PET-MAD-S 1.6 (machine-learned potential) predicts that KAgMgSeS (P-1) (remark: without LO-TO splitting) has a maximum zone-center phonon frequency (no LO-TO splitting) of 366 cm⁻¹.
r2SCAN meta-GGA predicts that Mg2CdO3 (P-3m1) ((10-10)-plane biaxial strain: +1.6%, cell clamped out of plane) has an energy relative to the unstrained structure of 5.953 meV/atom and an average in-plane stress (tensile positive) of 5.829 GPa.
rVV10 gives TiPt3S8 (P-3m1) a B0 of 49 GPa.
PET-OMat-S (machine-learned potential) gives KReCl6 (R-3) (remark: doubtful: it relaxed to a cell whose proportions differ from the given one's by over 8%) an elastic stiffness constant C44 of 4.21 GPa, a ν_VRH of 0.348, a longitudinal wave velocity of the polycrystalline aggregate of 1.758 km/s, a speed of sound (shear waves, polycrystal) of 0.848 km/s and an elastic Debye temperature θD of 91.46 K.
HSE06 hybrid DFT predicts that ZrNbW2C2 (Pm) has a D(E) averaged from about 0.2 eV below to about 0.2 eV above EF of 0.314 states/eV per atom.
DD-PBE0+SOC gives IrBiTe (P213) a computed minimum direct band gap of 0.870 eV.
r2SCAN meta-GGA predicts that Cu3AsS4 (P-43m) has an atomic volume of 18.2 Å^3/atom. In experiments on Cu3AsS4 (Pmn21), the volume is 18.46 Å³/atom (diffraction).
r2SCAN meta-GGA predicts that CaCu4In (F-43m) (-0.75% strain applied along the [001] axis) has a frequency of the lowest Γ-point optical mode (negative values denote imaginary frequencies) of 104.6 cm⁻¹.
r2SCAN+rVV10 gives ZrSn3TeSe7 (Pm) a ΔEf of -0.63 eV per atom.
r2SCAN meta-GGA gives YAuZn2Ga (I-4m2) (remark: without LO-TO splitting) a maximum zone-center phonon frequency (no LO-TO splitting) of 257 cm⁻¹.
optB88-vdW gives InB3SbAs3 (Pm) a computed electronic band gap of 0.00 eV.
DFT (PBEsol) gives AlGa4N5 (I4/m) an atomic volume of 9.2 Å^3/atom.
PET-OMat-S (machine-learned potential) gives LiHfIrPb (F-43m) a B0 of 132 GPa.
DFT (PBEsol) gives sphalerite zinc telluride (remark: doubtful) a mean high-frequency relative permittivity of 9.079 and a polarization-averaged long-wavelength refractive index of 3.013. Measurements on it find an electronic permittivity of 7.28 (sphalerite) and a refractive index of 2.7 (cubic, at 10600 nm).
GFN1-xTB (tight binding) predicts that InAl2P3 (I-4m2) (at 8 GPa) has an atomic volume of 21.1 Å^3/atom.
rVV10 predicts that VMnSe2 (P-4m2) has a net magnetization of 0.00 μB per atom.